When Sr2Fe2OS2H2 (I4/mmm) is calculated with r²SCAN, the near-Fermi-level density of states (DOS, window half-width ≈ 0.2 eV) is 0.248 states/eV per atom, the spin polarisation of the electronic states near the Fermi level is -99.65 % and the highest spin magnetic moment among all atomic sites is 3.428 Bohr magnetons. We ran GGA-PBEsol on strontium lanthanum platinum phosphide (SrLaPt2P2) (No. 164) and found that its incompressibility is 105 GPa. When ordered Mg0.75Zn0.25Te (No. 25) is calculated with PET-MAD-S 1.6 (machine-learned potential), the highest phonon frequency at q = 0 for the cell used in the calculation is 284.0 cm⁻¹. When barium aluminum oxide (Ba2Al2O5) (No. 12) is calculated with GGA-PBEsol, the static k value is 18.7. We ran r²SCAN on iron vanadium oxide (FeVO4) (No. 22) (keeping the FeNbO4 lattice) and found that its highest phonon frequency at q = 0 for the cell used in the calculation is 700.5 cm⁻¹ and its highest spin magnetic moment among all atomic sites is 3.963 Bohr magnetons. When unstrained FeVO4 (P-1) is measured, the ordered moment is 4.51 μB (for Fe, the largest of three sites, along the ellipse's major axis, at 2 K, by neutron diffraction). When Pb2Fe2OS2F2 (I4/mmm) (at 2 GPa) is calculated with MS0, the net spin moment is 0.87 Bohr magnetons per atom. We ran GGA-PBEsol on Cu3Al2NiO6 (C2/m) (remark: doubtful: it relaxed to a cell whose proportions differ from the given one's by over 8%) and found that its near-Fermi-level density of states (DOS, window half-width ≈ 0.4 eV) is 0.264 states/eV per atom, its spin polarisation of the electronic states near the Fermi level is 76.77 %, its polycrystalline shear modulus in the Voigt-Reuss-Hill approximation is 47.54 GPa, its polycrystalline Young's modulus (Hill) is 131.1 GPa, its highest phonon frequency at q = 0 for the cell used in the calculation is 721.8 cm⁻¹ and its highest spin magnetic moment among all atomic sites is 0.851 Bohr magnetons. When L12 MnPd3 is calculated with HSE, the atomic volume is 15.1 Å³ per atom. Experimentally, MnPd3 (I4/mmm) has a volume of 14.83 Å³/atom (diffraction). When MgZn2S2Se (No. 119) (+2.25% shear deformation between [110] and [001]) is calculated with HSE, the calculated E_g (direct) is 3.134 eV. When intermetallic Zr2AuZn (No. 123) is calculated with AM05, the ΔE_f is -0.39 eV per atom. We ran HSE on ordered TaW0.5Mo0.5P2 (No. 38) and found that its calculated VBM–CBM gap is 0.00 eV. We ran HISS+SOC on TaCu2 (I4/mmm) and found that its near-Fermi-level density of states (DOS, window half-width ≈ 0.2 eV) is 0.627 states/eV per atom and its average band velocity magnitude at E_F is 6.095 10⁵ m/s.